We ran PET-OMat-S (machine-learned potential) on ZnCdTe2 in P-4m2 and found that its elastic Debye temperature θD is 183.8 K.

We ran rev-vdW-DF2 on orthorhombic GeSe and found that its mean atomic volume is 23.6 Å³ per atom. When GeSe (Pnma) is measured, the volume is 22.91 Å³/atom (diffraction).

We ran LDA on a neutral Se vacancy defect in W₂S₃Se in P3m1, no. 156 (24-atom host supercell, chemical potentials taken from the elemental phases) (remark: doubtful: it includes the strain energy of another functional's geometry) and found that its defect formation energy is 2.84 eV.

When MoWS₂Se₂ in P3m1, no. 156 is calculated with PBE+D3(BJ), the lattice parameter a is 3.212 Å and the cell parameter along the c axis is 24.89 Å.